Simulation summary

We ran PBEsol on beta-BaCu2S2 (+3% biaxial strain in the (001) plane) and found that its lattice constant a is 3.954 Å, its lattice constant c is 12.09 Å, its density is 5.773 g/cm³, its mean distance to the nearest neighbour is 2.557 Å, its shortest distance from Ba to its first shell of neighbours is 3.273 Å and its longest distance from Ba to its first shell of neighbours is 3.273 Å. Experiment gives unstrained BaCu2S2 (I4/mmm) a = 3.91 Å.
When NaMgAs in P4/nmm is calculated with PBEsol, the lattice constant a is 4.382 Å, the lattice constant c is 7.113 Å, the density is 2.972 g/cm³ and the mean distance to the nearest neighbour is 2.775 Å. As measured, it has a = 4.417, c = 7.13 Å (diffraction).
We ran PBEsol on half-Heusler ScNiSb and found that its lattice constant a is 6.036 Å, its density is 6.809 g/cm³, its mean distance to the nearest neighbour is 2.614 Å and its mean distance from Ni to its 8 nearest neighbours is 2.614 Å. When it is measured, a = 6.07 Å (X-ray diffraction).
When GaBP2 in P3m1 (+1% biaxial strain in the (0001) plane) is calculated with PBEsol, the lattice constant a is 3.522 Å, the lattice constant c is 5.892 Å, the density is 3.739 g/cm³, the mean distance to the nearest neighbour is 2.082 Å, the shortest distance from Ga to its first shell of neighbours is 2.256 Å and the longest distance from Ga to its first shell of neighbours is 2.335 Å.
We ran PBEsol on rhombohedral Al4C3 in R-3m (at 10 GPa) and found that its lattice constant a is 3.280 Å, its lattice constant c is 24.51 Å, its density is 3.139 g/cm³, its mean distance to the nearest neighbour is 1.932 Å, its shortest distance from Al to its first shell of neighbours is 1.888 Å and its longest distance from Al to its first shell of neighbours is 2.129 Å. In the lab, Al4C3 (R-3m) at ambient pressure shows a = 3.33, c = 24.89 Å (X-ray diffraction). In the lab, Al4C3 (hexagonal, R-3m) at ambient pressure shows a density of 2.95 g/cm³ (298 K).
When rock-salt SnTe in Fm-3m (at 1.5 GPa) is calculated with PBEsol, the lattice constant a is 6.224 Å, the density is 6.786 g/cm³, the mean distance to the nearest neighbour is 3.112 Å, the shortest distance from Sn to its first shell of neighbours is 3.112 Å, the longest distance from Sn to its first shell of neighbours is 3.112 Å and the change in volume is -2.945 %. Experimentally, SnTe (Fm-3m) at ambient pressure has a = 6.313 Å (300 K). Experimentally, SnTe (rock salt, Fm-3m) at ambient pressure has a density of 6383 kg/m³ (300 K).
When AuCu3-type ScGa3 (-2.25% biaxial strain in the (111) plane) is calculated with PBEsol, the lattice constant a is 4.015 Å, the density is 6.526 g/cm³, the mean distance to the nearest neighbour is 2.800 Å, the shortest distance from Sc to its first shell of neighbours is 2.800 Å, the longest distance from Sc to its first shell of neighbours is 2.877 Å and the strain normal to the (111) plane is 1.756 %. Experiment gives unstrained ScGa3 (AuCu3 type, Pm-3m) a = 4.095 Å.
When InAlO3 in R3m (-1.2% biaxial strain in the (0001) plane) is calculated with PBEsol, the lattice constant a is 3.204 Å, the lattice constant c is 18.11 Å, the density is 5.875 g/cm³, the mean distance to the nearest neighbour is 1.931 Å, the shortest distance from In to its first shell of neighbours is 2.152 Å and the longest distance from In to its first shell of neighbours is 2.168 Å.